delafossite CuYO₂ (R3̄m) by DFT-r2SCAN => upper limit of the phonon spectrum 732 cm-1, highest zone-centre LO frequency 725 cm-1, mean phonon frequency 302 cm-1, Debye temperature from the first moment of the phonon density of states 580 K, largest frequency gap in the phonon band structure 125 cm-1, vibrational energy at 0 K 56.2 meV/atom
Ba₆Fe₈S₁₅ (barium iron sulfide) (I4/m) by DFT-r2SCAN => upper limit of the phonon spectrum 404 cm-1, highest zone-centre LO frequency 404 cm-1, mean phonon frequency 181 cm-1, Debye temperature from the first moment of the phonon density of states 347 K, largest frequency gap in the phonon band structure 31 cm-1, vibrational energy at 0 K 33.6 meV/atom
La₆IrO₁₂ (lanthanum iridium oxide) (R3̄) by DFT-r2SCAN => upper limit of the phonon spectrum 675 cm-1, mean phonon frequency 284 cm-1, Debye temperature from the first moment of the phonon density of states 544 K, largest frequency gap in the phonon band structure 43 cm-1, vibrational energy at 0 K 52.8 meV/atom, constant-volume specific heat capacity at 298 K 0.325 J/g·K
Fe₃OF₅ (C2/m) by r2SCAN+U => upper limit of the phonon spectrum 746 cm-1, mean phonon frequency 284 cm-1, Debye temperature from the first moment of the phonon density of states 545 K, largest frequency gap in the phonon band structure 47 cm-1, vibrational energy at 0 K 52.8 meV/atom, constant-volume specific heat capacity at 298 K 0.677 J/g·K
SrCr2P2 (I4/mmm) by DFT-r2SCAN => upper limit of the phonon spectrum 358 cm-1, mean phonon frequency 211 cm-1, Debye temperature from the first moment of the phonon density of states 404 K, largest frequency gap in the phonon band structure 0 cm-1, vibrational energy at 0 K 39.2 meV/atom, constant-volume specific heat capacity at 298 K 0.445 J/g·K
CrW₃S₈ (chromium tungsten sulfide) (P6̄m2) by r2SCAN+rVV10 (remark: may be too low, without LO-TO splitting) => upper limit of the phonon spectrum 444 cm-1
MnNd₄OSe₆ (P6₃mc) by DFT-r2SCAN => upper limit of the phonon spectrum 405 cm-1, highest zone-centre LO frequency 405 cm-1, mean phonon frequency 143 cm-1, Debye temperature from the first moment of the phonon density of states 275 K, largest frequency gap in the phonon band structure 167 cm-1, vibrational energy at 0 K 26.6 meV/atom
Ba₂ScRuO₆ (barium scandium ruthenium oxide) (Fm3̄m) by DFT-r2SCAN => upper limit of the phonon spectrum 762 cm-1, mean phonon frequency 310 cm-1, Debye temperature from the first moment of the phonon density of states 594 K, largest frequency gap in the phonon band structure 116 cm-1, vibrational energy at 0 K 57.6 meV/atom, constant-volume specific heat capacity at 298 K 0.392 J/g·K
ordered Ga₀.₂₅Al₀.₇₅N (Pmn2₁) by DFT-r2SCAN => upper limit of the phonon spectrum 888 cm-1, highest zone-centre LO frequency 888 cm-1, mean phonon frequency 504 cm-1, Debye temperature from the first moment of the phonon density of states 966 K, largest frequency gap in the phonon band structure 58 cm-1, vibrational energy at 0 K 93.7 meV/atom
SC16 gallium monoarsenide by DFT-r2SCAN (remark: may be too low, without LO-TO splitting) => upper limit of the phonon spectrum 261 cm-1
NiGa₂Te₄ (nickel gallium telluride) (P1) by r2SCAN+rVV10 (remark: may be too low, without LO-TO splitting) => upper limit of the phonon spectrum 222 cm-1
FeSbF₄ (C2/m) by r2SCAN+U (remark: has imaginary modes; may be too low, without LO-TO splitting) => upper limit of the phonon spectrum 515 cm-1
BaCaCoN₂ (barium calcium cobalt nitride) (C2/m) by DFT-r2SCAN => upper limit of the phonon spectrum 657 cm-1, mean phonon frequency 262 cm-1, Debye temperature from the first moment of the phonon density of states 503 K, largest frequency gap in the phonon band structure 68 cm-1, vibrational energy at 0 K 48.8 meV/atom, constant-volume specific heat capacity at 298 K 0.402 J/g·K
L21 InAu₂Sc by DFT-r2SCAN => upper limit of the phonon spectrum 204 cm-1, mean phonon frequency 103 cm-1, Debye temperature from the first moment of the phonon density of states 198 K, largest frequency gap in the phonon band structure 45 cm-1, vibrational energy at 0 K 19.2 meV/atom, constant-volume specific heat capacity at 298 K 0.175 J/g·K
3R-tungsten(IV) selenide (R3m) by r2SCAN+rVV10 => upper limit of the phonon spectrum 310 cm-1, mean phonon frequency 190 cm-1, Debye temperature from the first moment of the phonon density of states 365 K, largest frequency gap in the phonon band structure 30 cm-1, vibrational energy at 0 K 35.3 meV/atom, constant-volume specific heat capacity at 298 K 0.203 J/g·K; vs lab value: WSe2 (P63/mmc): Debye temperature = 235 K (polycrystal, calorimetric, relaxation calorimetry)
cadmium hexacyanoosmate(II) (Cd₂Os(CN)₆) (P3̄1m) by DFT-r2SCAN => upper limit of the phonon spectrum 2169 cm-1, mean phonon frequency 546 cm-1, Debye temperature from the first moment of the phonon density of states 1047 K, largest frequency gap in the phonon band structure 1429 cm-1, vibrational energy at 0 K 101.5 meV/atom, constant-volume specific heat capacity at 298 K 0.457 J/g·K
Al2Se2S (C2/m) by r2SCAN+rVV10 => upper limit of the phonon spectrum 489 cm-1, highest zone-centre LO frequency 489 cm-1, mean phonon frequency 224 cm-1, Debye temperature from the first moment of the phonon density of states 430 K, largest frequency gap in the phonon band structure 7 cm-1, vibrational energy at 0 K 41.7 meV/atom
AgCr(SO4)2 (C2/m) by r2SCAN+U => upper limit of the phonon spectrum 1278 cm-1, mean phonon frequency 491 cm-1, Debye temperature from the first moment of the phonon density of states 941 K, largest frequency gap in the phonon band structure 265 cm-1, vibrational energy at 0 K 91.3 meV/atom, constant-volume specific heat capacity at 298 K 0.554 J/g·K
Al₃O₇P (R3m) by DFT-r2SCAN => upper limit of the phonon spectrum 1275 cm-1, highest zone-centre LO frequency 1275 cm-1, mean phonon frequency 526 cm-1, Debye temperature from the first moment of the phonon density of states 1010 K, largest frequency gap in the phonon band structure 126 cm-1, vibrational energy at 0 K 97.9 meV/atom
Ca₃In₂As₄ (calcium indium arsenide) (Pnnm) by r2SCAN+rVV10 => upper limit of the phonon spectrum 260 cm-1, highest zone-centre LO frequency 260 cm-1, mean phonon frequency 146 cm-1, Debye temperature from the first moment of the phonon density of states 281 K, largest frequency gap in the phonon band structure 0 cm-1, vibrational energy at 0 K 27.2 meV/atom
Li₂Ag₃PuO₆ (lithium silver plutonium oxide) (C2/m) by DFT-r2SCAN => upper limit of the phonon spectrum 684 cm-1, highest zone-centre LO frequency 678 cm-1, mean phonon frequency 295 cm-1, Debye temperature from the first moment of the phonon density of states 566 K, largest frequency gap in the phonon band structure 23 cm-1, vibrational energy at 0 K 54.8 meV/atom
magnesium imide (MgNH) (P6/m) by DFT-r2SCAN => upper limit of the phonon spectrum 3463 cm-1, mean phonon frequency 761 cm-1, Debye temperature from the first moment of the phonon density of states 1460 K, largest frequency gap in the phonon band structure 2507 cm-1, vibrational energy at 0 K 141.5 meV/atom, constant-volume specific heat capacity at 298 K 1.18 J/g·K
Ca₉Sn₃N₂ (calcium tin nitride) (P3̄m1) by DFT-r2SCAN => upper limit of the phonon spectrum 430 cm-1, mean phonon frequency 182 cm-1, Debye temperature from the first moment of the phonon density of states 349 K, largest frequency gap in the phonon band structure 73 cm-1, vibrational energy at 0 K 33.8 meV/atom, constant-volume specific heat capacity at 298 K 0.432 J/g·K
CsCr5Se8 (C2/m) by DFT-r2SCAN (remark: may be too low, without LO-TO splitting) => upper limit of the phonon spectrum 293 cm-1
A15 GaMo₃ (Pm3̄n) by DFT-r2SCAN => upper limit of the phonon spectrum 294 cm-1, mean phonon frequency 198 cm-1, Debye temperature from the first moment of the phonon density of states 379 K, largest frequency gap in the phonon band structure 0 cm-1, vibrational energy at 0 K 36.7 meV/atom, constant-volume specific heat capacity at 298 K 0.258 J/g·K
BiHgN (bismuth mercury nitride) (C2/m) by r2SCAN+rVV10 (remark: may be too low, without LO-TO splitting) => upper limit of the phonon spectrum 2356 cm-1
LaIr2B2 (Fddd) by DFT-r2SCAN => upper limit of the phonon spectrum 782 cm-1, mean phonon frequency 281 cm-1, Debye temperature from the first moment of the phonon density of states 540 K, largest frequency gap in the phonon band structure 93 cm-1, vibrational energy at 0 K 52.3 meV/atom, constant-volume specific heat capacity at 298 K 0.189 J/g·K; vs lab value: Debye temperature = 274 K (ceramic, calorimetric, specific heat)
PtTe (platinum telluride) (R3̄m) by r2SCAN+rVV10 => upper limit of the phonon spectrum 181 cm-1, mean phonon frequency 121 cm-1, Debye temperature from the first moment of the phonon density of states 232 K, largest frequency gap in the phonon band structure 32 cm-1, vibrational energy at 0 K 22.5 meV/atom, constant-volume specific heat capacity at 298 K 0.150 J/g·K
lanthanum(III) phosphate (LaPO₄) (Cmcm) by DFT-r2SCAN => upper limit of the phonon spectrum 1149 cm-1, highest zone-centre LO frequency 1149 cm-1, mean phonon frequency 453 cm-1, Debye temperature from the first moment of the phonon density of states 869 K, largest frequency gap in the phonon band structure 294 cm-1, vibrational energy at 0 K 84.3 meV/atom
platinous sulfide (PtS) (P4₂/mmc) by DFT-r2SCAN => upper limit of the phonon spectrum 474 cm-1, mean phonon frequency 248 cm-1, Debye temperature from the first moment of the phonon density of states 476 K, largest frequency gap in the phonon band structure 132 cm-1, vibrational energy at 0 K 46.1 meV/atom, constant-volume specific heat capacity at 298 K 0.190 J/g·K
Ge₂SiSe₄ (P2₁/c) by r2SCAN+rVV10 => upper limit of the phonon spectrum 449 cm-1, highest zone-centre LO frequency 449 cm-1, mean phonon frequency 163 cm-1, Debye temperature from the first moment of the phonon density of states 313 K, largest frequency gap in the phonon band structure 175 cm-1, vibrational energy at 0 K 30.4 meV/atom
Sr₂ScAlS₅ (strontium scandium aluminum sulfide) (Cmc2₁) by DFT-r2SCAN => upper limit of the phonon spectrum 522 cm-1, highest zone-centre LO frequency 522 cm-1, mean phonon frequency 213 cm-1, Debye temperature from the first moment of the phonon density of states 408 K, largest frequency gap in the phonon band structure 36 cm-1, vibrational energy at 0 K 39.6 meV/atom